According to DFT (PBEsol), CsAgAsCl6 (C2) (remark: without LO-TO splitting) has a highest zone-center phonon frequency of 286 cm-1.
According to vdW-DF2, Sr3In (P4/mmm) has a volume of 44.1 Å³/atom.
According to PET-MAD-S 1.6 (machine-learned potential), InCdGaF$_6$ (P312) (biaxial ε$_∥$ = +3.6%, (0001) plane) has an energy relative to the unstrained cell of 11.73 meV/atom and a mean in-plane stress, positive in tension of 3.070 GPa.
According to hybrid DFT (HSE06), LaNi$_2$In$_2$B (P4/mmm) (remark: without LO-TO splitting) has a highest zone-center phonon frequency of 383 cm-1.
According to DFT (PBEsol), SiTe2 (I-42d) (+0.8% uniaxial strain along [001]) has a volume of 32.4 Å³/atom.
At the hybrid DFT (HSE06) level, Pb4Hg2S3Se3 (C2/m) shows a volume of 26.1 Å³/atom.
According to HSE06+D3(BJ), BSe (Fmm2) has a calculated band gap of 2.73 eV.
According to MACE-MPA-0 (machine-learned potential), Pb5Se3Te2 (Immm) (remark: without LO-TO splitting) has a highest zone-center phonon frequency of 161 cm-1.
At the DFT (PBEsol) level, NaInSnF$_6$ (P312) (under biaxial strain of +1% in the (0001) plane, other dimensions fixed) shows a lowest optical phonon at the zone centre (negative if imaginary) of 51.43 cm⁻¹.
At the DFT (r2SCAN) level, BaTeSe2 (P4mm) (-2% biaxial strain in the (001) plane) shows a strain normal to the (001) plane of 0.778 %.
At the DFT (PBEsol) level, Cu2ZnSnS4 (P-42m) (-3.6% biaxial strain in the (001) plane, other dimensions held) (remark: without LO-TO splitting) shows a highest zone-center phonon frequency of 361 cm-1. In experiments on unstrained Cu2ZnSnS4 (I-4), the highest zone-centre phonon is 352 cm⁻¹ (single crystal, polarised Raman scattering).
According to DFT (PBEsol), Rh$_3$AuAl$_4$ (P4/mmm) has a formation energy of -0.89 eV/atom.
At the r²SCAN+SOC level, V$_2$CuC (R$\bar{3}$m) (in the V$_2$RhC lattice) shows a density of states within about 0.2 eV of the Fermi level of 0.738 states/eV per atom and a mean Fermi velocity of 2.897 10⁵ m/s.
According to rVV10, Sn$_2$PtS$_4$Se$_2$ (C2/m) (biaxial ε$_∥$ = -1%, (100) plane) has a lowest optical phonon at the zone centre (negative if imaginary) of 51.72 cm⁻¹.
According to optPBE-vdW, MoNiGa (I4mm) has a volume of 13.7 Å³/atom.
According to DFT (PBEsol), Ag$_2$AuCoO$_4$ (Pm) has a formation energy of -0.22 eV/atom.